DFT results

| formula | space group | system | functional | remark | result | observed |
|---|---|---|---|---|---|---|
| orthorhombic Al2SiO5 | #58 | +3.6% [100]/[001] shear strain | HSE | - | computed smallest direct gap 6.817 eV | unstrained Al2SiO5 (andalusite, Pnnm): band gap = 9.2 eV (300 K, normal-incidence specular reflectance) |
| Si3GeC2 | Cmc21 | +0.5% uniaxial strain along [100] | HSEsol | - | computed smallest direct gap 2.125 eV | - |
| Pb4CdTe5 | P-6m2 | - | HSE | - | computed smallest direct gap 1.108 eV | - |
| monoclinic Ge2SnO4 | #12 | - | HSE | - | computed smallest direct gap 3.370 eV | - |
| rhombohedral SiP | #160 | - | B1WC | - | computed smallest direct gap 2.792 eV | SiP (Cmc21): band gap = 1.71 eV |
| tetragonal ZnIn2Se4 | #111 | - | mTASK | - | computed smallest direct gap 2.289 eV | ZnIn2Se4 (alloy, I-42m): smallest direct gap = 1.82 eV |
| tetragonal Cs4KCuO2Se | #123 | - | GW (G₀W₀@r²SCAN) | - | computed smallest direct gap 1.938 eV | - |
| tetragonal LiLa2CuO2S2 | #115 | - | HSE12s | - | computed smallest direct gap 3.504 eV; hole mass (harmonic mean over directions) 0.758 m_e | - |
| LaBiAl2O6 | P-3m1 | - | evGW0@r²SCAN | - | computed smallest direct gap 4.113 eV; median energy of the optical transitions 9.716 eV | - |
| orthorhombic HfZrO4 | #65 | +2.25% [100]/[001] shear strain | r²SCAN | - | computed smallest direct gap 4.126 eV | - |
| cyclodecasulfur (S) | - | - | HSE06+D3(BJ) | - | computed smallest direct gap 3.136 eV | - |
| alpha-cristobalite SiO2 | P41212 | - | evGW@r²SCAN | - | computed smallest direct gap 9.894 eV | SiO2 (P42/mnm): optical gap = 8.75 eV (single crystal, 290 K, optical absorption threshold) |
| full-Heusler ZrRu2Sn | - | - | HSE | doubtful | computed smallest direct gap 0.556 eV | - |
| rhombohedral ZnIn4P4Se | #160 | +1.6% equibiaxial strain in (0001) | HSE | doubtful: the k-mesh, or the interpolation on it, may be too coarse | computed smallest direct gap 1.289 eV | - |
| Ge6TiTe8 | R-3 | - | LDA | - | computed smallest direct gap 0.590 eV | - |
| C22H12Se4 | P-1 | - | DD-RSH-CAM+SOC | - | computed smallest direct gap 3.088 eV | - |